AuVO4 (C2/c)
functional: PBE+U
volume: 17.6 Å³/atom

RuCoSi4 (P4/mmm), under 16 GPa pressure
functional: DFT-PBE
density of states within about 0.2 eV of the Fermi level: 0.368 states/eV per atom

anti-NiAs-type niobium mononitride, -1% biaxial strain parallel to (11-20)
functional: DFT-PBE
lattice constant a: 2.965 Å
lattice constant c: 5.508 Å
density: 8.399 g/cm³
mean distance to the nearest neighbour: 2.195 Å
shortest distance from Nb to its first shell of neighbours: 2.195 Å
longest distance from Nb to its first shell of neighbours: 2.206 Å
measured: unstrained NbN (NaCl type, Fm-3m): density = 8.4 g/cm³; unstrained NbN (δ', anti-NiAs type, P63/mmc): a = 2.968, c = 5.535 Å (nominal formula, NbNx)

VTaC2 (R-3m), uniaxial strain ε = +2.25% along [0001]
functional: DFT-PBEsol
density of states within about 0.2 eV of the Fermi level: 0.406 states/eV per atom
mean Fermi velocity: 4.937 10⁵ m/s
energy relative to the unstrained cell: 7.148 meV/atom
uniaxial stress, positive in tension: 10.73 GPa

α-germanium monosulfide, +1.2% biaxial strain parallel to (100)
functional: GW (G0W0@PBE)
calculated band gap: 1.66 eV
measured: unstrained GeS (Pnma): band gap = 1.59 eV (single crystal, room-temperature absorption)

CaHgOS (P63mc), ε_biax = +1.6% in the (0001) plane, all other strains zero
functional: SevenNet-0 (machine-learned potential)
lowest optical phonon at the zone centre (negative if imaginary): 25.73 cm⁻¹

MgCdHg3S5 (Imm2)
functional: DFT-PBEsol
remark: without LO-TO splitting
top optical phonon: 343 cm-1

Ge11Si (Cm), +0.5% biaxial strain parallel to (010)
functional: GFN1-xTB (tight binding)
volume: 24.4 Å³/atom

V3Mn3Sn2 (Pm), ε = +2% along [010], all other strain components zero
functional: MACE-MPA-0 (machine-learned potential)
energy relative to the unstrained cell: 3.303 meV/atom
uniaxial stress, positive in tension: 3.479 GPa

Co2NiPt (I4/mmm)
functional: DFT-PBEsol
energy of formation: -0.05 eV/atom

alpha-Ti (P63/mmc), +2.25% uniaxial strain along [0001]
functional: PET-OMAD-S (machine-learned potential)
remark: without LO-TO splitting
top optical phonon: 196 cm-1

Au5Ag3Sn8 (P-3m1)
functional: PET-OMat-S (machine-learned potential)
energy of formation: -0.14 eV/atom

Co2AlCu (P-6m2), on the lattice of Co2NiCu
functional: DFT-PBE
density of states within about 0.2 eV of the Fermi level: 1.155 states/eV per atom
mean Fermi velocity: 2.182 10⁵ m/s
spin polarisation near the Fermi level: -51.65 %
largest spin moment on one atom: 1.182 μB
Drude plasma energy (mean over directions): 4.902 eV
Drude plasma energy (in the basal plane): 4.891 eV

ordered Ge0.375Si0.625 (P3m1), ε_biax = -3% in the (0001) plane, all other strains zero
functional: DFT-PBE
mean distance to the nearest neighbour: 2.357 Å
shortest distance from Ge to its first shell of neighbours: 2.361 Å
longest distance from Ge to its first shell of neighbours: 2.415 Å

zirconium monogermanide (Cmcm)
functional: DFT-PBEsol
density of states within about 0.4 eV of the Fermi level: 0.415 states/eV per atom

RbAg3O2 (P-3m1), on the lattice of CsAg3O2
functional: DFT-PBE
calculated smallest direct gap: 1.333 eV

W2Ni (Fm-3m)
functional: EAM (force field)
shear modulus (Hill average): 40.31 GPa
Young's modulus (Hill average): 113.1 GPa
elastic constant C11: 252.5 GPa
elastic constant C12: 165.0 GPa
elastic constant C44: 38.17 GPa
Poisson's ratio (Hill average): 0.403

TiBiSc2O6 (R32)
functional: PW91
energy of formation: -2.72 eV/atom

ordered MoS1.75Se0.25 (P3m1), -4.5% biaxial strain parallel to (0001)
functional: PBE+D3(BJ)
lattice constant a: 3.021 Å
lattice constant c: 24.71 Å
density: 5.842 g/cm³
mean distance to the nearest neighbour: 2.383 Å
shortest distance from S to its first shell of neighbours: 2.366 Å
longest distance from S to its first shell of neighbours: 2.375 Å

Ge4SSe2Te (Pm), -2% biaxial strain parallel to (001)
functional: rev-vdW-DF2
remark: doubtful: the gap is so narrow that the bands may be inverted
hole mass (harmonic mean over directions): 0.395 m_e

NaH4BO4 (P21/c)
functional: PBE0@PBE
calculated band gap: 7.78 eV

CdHgZnSe3 (P3m1)
functional: PBE+D3(BJ)
remark: doubtful: the gap is so narrow that the bands may be crossed or inverted
calculated band gap: 0.11 eV

InAlZnO4 (R3m)
functional: DFT-PBEsol
hole mass (harmonic mean over directions): 2.151 m_e

CoNiSn2 (Pmm2), -1.2% uniaxial strain along [100]
functional: DFT-PBE
density of states within about 0.2 eV of the Fermi level: 0.528 states/eV per atom
mean Fermi velocity: 3.252 10⁵ m/s
spin polarisation near the Fermi level: -48.45 %
largest spin moment on one atom: 0.548 μB
energy relative to the unstrained cell: 0.058 meV/atom
uniaxial stress, positive in tension: -0.453 GPa